DFT results

Within AM05, MgPd$_{3}$Cu$_{2}$ (P-3m1, No. 164) (+3% biaxial strain in the (10-10) plane) is found to have a reflectance at 589 nm of 60.53 %, a refractive index at 589 nm of 2.277, an extinction coefficient at 589 nm of 3.513, a refractive index at 193 nm of 1.117 and an extinction coefficient at 193 nm of 1.308.
In the lab, CuTi (P4/mmm) shows a volume of 14.08 Å³/atom (diffraction). B2 CuTi was studied in r2SCAN, where its volume equals 14.4 Å³/atom.
Within LDA, Mg$_{2}$Si (magnesium silicide) (Fm-3m, No. 225) is found to have a lowest optical phonon at the zone centre (negative if imaginary) of 262.8 cm⁻¹.
Within PBEsol, Th2NAsO (P1) is found to have a mean electron mass of 0.65 m_e.
Within LDA (VWN), UPt2Si2 (I4/mmm) is found to have a net moment of 0.00 μB/atom.
As measured, SiO2 (amorphous) has an electron mass of 0.5 m_e (film, tunnelling effective mass, thermally grown thin oxide, Fowler-Nordheim tunnelling). orthorhombic tridymite (SiO2) (C2221) (-1% uniaxial strain along [100]) was studied in HSE06, where its mean electron mass equals 0.54 m_e.
Within PBEsol, TaNb$_{2}$Mo$_{2}$W$_{6}$ (Cm, No. 8) is found to have a density of states within about 0.4 eV of the Fermi level of 0.448 states/eV per atom.
GeC (P3m1) (on the lattice of SiC) was studied in PBEsol, where its mean electron mass equals 0.47 m_e.
Within PET-OMAD-S (machine-learned potential), Nb₃WCN₂ (Imm2) (remark: without LO-TO splitting) is found to have a top optical phonon of 709 cm-1.
Within mTASK, Gd$_{3}$Al$_{5}$O$_{12}$ garnet is found to have a largest spin moment on one atom of 6.771 μB.
TaPdCuIn (F-43m) was studied in PET-OMat-S (machine-learned potential), where its shear modulus (Hill average) equals 31.74 GPa, its Young's modulus (Hill average) equals 88.96 GPa, its elastic constant C11 equals 160.9 GPa, its elastic constant C12 equals 145.0 GPa, its elastic constant C44 equals 72.05 GPa and its Poisson's ratio (Hill average) equals 0.401.
Na$_{2}$NiH$_{4}$ (I4/mmm, No. 139) was studied in PBEsol, where its calculated band gap equals 0.00 eV.